Computed values

Compound	Space group	Method	Result	experimental value
Al2Ga4SbPAs4	Cm	MACE-MPA-0 (machine-learned potential)	lowest ω_opt(Γ) (< 0 if imaginary) 62.73 1/cm	-
Ba3Sn5	No. 63	r²SCAN	a-axis lattice constant 11.11 angstrom; length of lattice vector b 9.127 angstrom; cell length c 11.22 angstrom; density ρ 5.871 g/cm3; mean nearest-neighbor separation 3.215 angstrom; shortest center-to-vertex distance in the Ba coordination polyhedron 3.515 angstrom	a = 10.995, b = 8.987, c = 11.176 Å (on the paper's own axes)
RuNiCo4	No. 12	SevenNet-l3i5 (machine-learned potential)	heat of formation 0.31 eV/atom	-
MoSn2S2Se4	No. 12	v2-sregTM	electronic DOS in a window of about ±0.2 eV centered on the Fermi energy 0.337 states/eV per atom; max. atomic spin moment m_s 1.438 Bohr magnetons	-